With r2SCAN+U, we obtain for CaMoO3 (P21/c) a gap slope with pressure of -1.4 meV/GPa, a computed gap slope with log volume of 0.25 eV, a computed least direct gap slope with log volume of 0.40 eV, a log moment slope with log volume of 0.36 and a hydrostatic bulk modulus of 179 GPa.
With r2SCAN+rVV10, we obtain for BaAgSbSe3 (P21/m) a shear modulus of 17.6 GPa, a Young's modulus of 45.7 GPa, a Poisson ratio of 0.30, a density of 6.05 g/cm³, a hydrostatic bulk modulus of 34.2 GPa and a universal anisotropy index of 2.9.
Calculations on Sr2TiRuO6 (P4/mmm) with DFT (r2SCAN) yield a plasma frequency of 2.41 eV, a rms Fermi velocity of 4.79 ×10⁵ m/s, a resistivity times mean free path of 41.9 ×10⁻¹⁶ Ω m², a lowest plasma frequency of 0.57 eV, a highest plasma frequency of 2.93 eV and a resistivity times mean free path along best axis of 28.6 ×10⁻¹⁶ Ω m².
Calculations on Pt2Zn (Pnma) with DFT (r2SCAN) yield a mean Bader basin volume (Pt) of 17.0 Å³ and a mean Bader basin volume (Zn) of 9.9 Å³.
With DFT (r2SCAN), we obtain for PdGeTe (Pca21) a resistivity times mean free path along worst axis of 87.0 ×10⁻¹⁶ Ω m².
Calculations on La5Sn4 (C2/m) with DFT (r2SCAN) yield a volume of 33 Å³ per atom. Measurements on La5Sn4 (Pnma) find a volume of 32.83 Å³/atom (diffraction).
With DFT (r2SCAN), we obtain for Li4Y3ThS8 (R-3m) a daylight through a 10 nm film of 94 %, a width of hyperbolic range of 0.00 eV and a mean interband ε2 from 800 to 2500 nm of 0.41.
Calculations on VNi12In3 (P4/mmm) with DFT (r2SCAN) yield a volume of 12 Å³ per atom.